At the BEEF-vdW level, GdFeO3 [Pnma] shows a bulk modulus of 156 GPa. Experiment gives GdFeO3 (Pnma) a bulk modulus of 182 GPa (GdFeO3-type perovskite, isothermal, from high-pressure compression).
At the optB86b-vdW level, AlNiY [P-62m, hexagonal] shows a lattice constant a of 6.912 Å and a lattice constant c of 3.903 Å. When it is measured, a = 7.045, c = 3.845 Å (hexagonal ZrNiAl type, 300 K, powder XRD).
At the vdW-DF2 level, Mo2BC [Cmcm, orthorhombic] shows a lattice constant a of 3.165 Å, a lattice constant b of 17.861 Å and a lattice constant c of 3.116 Å.
According to revPBE, A15 GaCr3 [Pm-3n, cubic] has a magnetic moment of 0.00 μB/atom.
At the revPBE+D3 level, Rb2CO3 [P21/c, monoclinic] shows a formation energy of -1.77 eV/atom. Experiment gives it a formation enthalpy of -1136 kJ/mol (298 K).
At the vdW-DF3-opt2 level, GdN [Fm-3m] shows a formation energy of -1.79 eV/atom. Experiment gives it a formation enthalpy of -331 kJ/mol (rock salt).
According to B3LYP, B6O [R-3m] has an isotropic shear modulus of 224 GPa, an isotropic Young's modulus of 510 GPa, an isotropic Poisson's ratio of 0.137, an elastic constant C11 of 620 GPa, an elastic constant C12 of 119 GPa and an elastic constant C13 of 45.2 GPa. As measured, B6O (R-3m) has a shear modulus of 198 GPa (ceramic, 298 K, with <1% B2O3, extrapolated to zero porosity) and a Young's modulus of 459 GPa (ceramic, 298 K, with <1% B2O3, extrapolated to zero porosity).
According to SCAN, Tl3CuNb2Se12 [P21/c] has a volume of 27.3 Å³/atom. When it is measured, the volume is 26.09 Å³/atom (175 K, diffraction).
At the LAK level, cubic perovskite TlMnCl3 [Pm-3m] shows a bulk modulus of 41 GPa.
According to PBE+D3, α-WB [I41/amd] has a lattice constant a of 3.118 Å and a lattice constant c of 16.858 Å. When it is measured, a = 3.12, c = 16.93 Å (Bg).
According to PBEsol, Reuss's bound at 300 K, on the crystal relaxed again in that, NaVSi2O6 [C2/c] has a bulk modulus of 109 GPa. When it is measured, the bulk modulus is 114.7 GPa (single crystal, single-crystal XRD in diamond-anvil cell to 11 GPa).
At the revTPSS level, Heusler InMnCu2 shows a volume of 14.1 Å³/atom. As measured, it has a volume of 14.80 Å³/atom (diffraction).
At the B3LYP level, Ru4LaSb12 [Im-3, cubic] shows a bulk modulus of 93 GPa. Experimentally, it has a bulk modulus of 98 GPa.
According to vdW-DF3-opt2, LiBO2 [P21/c, monoclinic] has a computed least direct gap of 5.66 eV. In experiments on LiBO2 (P21/c), the optical gap is 7.56 eV (vacuum-UV transmission cutoff).
According to MS2, rock-salt CaTe has a volume of 32.4 Å³/atom. Experiment gives CaTe (Fm-3m) a volume of 31.93 Å³/atom (diffraction).
At the BEEF-vdW level, antifluorite Be2C shows a formation energy of -0.21 eV/atom. Experiment gives Be2C (Fm-3m) a formation enthalpy of -28 kcal/mol (298 K).
At the r2SCAN level, half-Heusler SnPtHf shows a formation energy of -1.09 eV/atom.
According to G₀W₀@HSE06, B1 LiCl (single point on the r2SCAN geometry) has a computed band gap of 9.71 eV. As measured, it has a band gap of 9.5 eV (NaCl structure, approximate value).
According to HSE06, RuB2-type OsB2 has an elastic constant C33 of 822 GPa, an elastic constant C44 of 216 GPa and an elastic constant C66 of 213 GPa.
At the optB88-vdW level, löllingite-type RuAs2 shows a volume of 17.3 Å³/atom. Experimentally, it has a volume of 16.61 Å³/atom (diffraction).
According to r2SCAN, clinopyroxene CrLiGe2O6 [P21/c, monoclinic] has a volume of 10.9 Å³/atom. Experimentally, it has a volume of 10.79 Å³/atom (295 K, diffraction).
At the optB86b-vdW level, CsLaP4O12 [P21] shows a formation energy of -2.56 eV/atom.
At the r2SCAN+D4 level, C15 Pt2Ce shows a lattice constant a of 7.737 Å. In the lab, Pt2Ce (Fd-3m) shows a = 7.725 Å (C15).
At the LDA level, In4P6S18 [P21/c, monoclinic] shows a formation energy of -0.40 eV/atom.